[r2SCAN+rVV10, for one domain at 0 K] NaLi2Zn3P3 (Imm2, #44): magnitude of d_33 along [001] = 1.2 pC/N
[a learned potential, at 300 K with vibrations, on a structure that the potential relaxed and DFT didn't] zinc germanium diarsenide (I-42d, #122): V(300 K) from an ML potential including phonons = 22.46 Å3/atom; vs experimental value: volume 22.40 Å³/atom (diffraction)